We ran HSE06 on As4 Ge2 Mg1 Zn1 (#82) and found that its calculated VBM–CBM gap is 1.13 eV. We ran HSE06 on Ge1 Sn1 (#186) (+1% uniaxial strain along [0001]) and found that its calculated VBM–CBM gap is 0.00 eV. When In3AlGaSb5 (Cm) is calculated with MN15, the calculated VBM–CBM gap is 1.24 eV. We ran LDA on Al1 Ga2 Ni3 (#123) and found that its calculated VBM–CBM gap is 0.00 eV. When Cu2ZnSiS2Se2 (Fmm2) is calculated with TASK, the calculated VBM–CBM gap is 1.85 eV. When Ba1 Ni1 O2 (#63) (+3.6% shear strain between [001] and [010]) is calculated with LDA, the calculated VBM–CBM gap is 0.22 eV. When lithium aluminum selenide (#140) is calculated with r2SCAN, the calculated VBM–CBM gap is 3.09 eV. Experimentally, LiAlSe2 (Pna21) has a band gap of 3.6 eV (powder, optical band gap). When Pb3 S2 Se4 Sn3 (#5) (-1% biaxial strain in the (010) plane) is calculated with TPSSh (remark: doubtful: the run may have ended in a false, metastable or unconverged electronic or spin state), the calculated VBM–CBM gap is 0.23 eV. We ran HSE06 on chalcopyrite copper aluminum diselenide (#122) and found that its calculated VBM–CBM gap is 2.29 eV. Experimentally, it has a band gap of 2.74 eV (single crystal, 77 K, photoreflectance A exciton). We ran HSE06 on Br1 Cl4 Cs2 O1 Ta1 (#107) and found that its calculated VBM–CBM gap is 3.50 eV. When tungsten dioxide (#14) is calculated with rSCAN, the calculated VBM–CBM gap is 0.00 eV. We ran r2SCAN on dolomite-type SrMgC2O6 (+2% biaxial strain in the (0001) plane, other dimensions held) and found that its calculated VBM–CBM gap is 5.72 eV. When As1 In4 N2 P1 (#82) is calculated with SCAN+rVV10, the calculated VBM–CBM gap is 0.00 eV. We ran LDA on TlInO2 (R-3m) and found that its calculated VBM–CBM gap is 0.69 eV. When Ag1 I6 In1 Na1 Y1 (#146) is calculated with PBEsol, the calculated VBM–CBM gap is 2.14 eV. We ran LDA on Pt2 Ta1 (#63) (+4.5% shear strain between [001] and [100]) and found that its calculated VBM–CBM gap is 0.00 eV. We ran DD-r2SCANH on HF (Cmc21) (at 1 GPa) and found that its calculated VBM–CBM gap is 15.27 eV. When RbZn4P2Bi (R-3m) is calculated with HSE06, the calculated VBM–CBM gap is 0.00 eV. We ran M05 on Cs1 I6 Sr1 Tl1 (#149) and found that its calculated VBM–CBM gap is 2.90 eV. We ran LDA on Pt3 Se10 Sn1 Ti1 (#156) (at 1.5 GPa) and found that its calculated VBM–CBM gap is 0.00 eV. We ran vdW-DF-C09 on S2 Se4 Zr3 (#146) (+2% uniaxial strain along [0001]) and found that its calculated VBM–CBM gap is 0.52 eV. When CsCl-type cobalt monosilicide is calculated with GW (G₀W₀@PBE), the calculated VBM–CBM gap is 0.00 eV. When zincblende zinc telluride is calculated with CAM-B3LYP, the calculated VBM–CBM gap is 4.74 eV. Measurements on it find a band gap of 2.25 eV (zinc blende). When Ge1 Ti1 Zn2 (#123) (on the lattice of HfZn2Ge) is calculated with r2SCAN+SOC, the calculated VBM–CBM gap is 0.00 eV.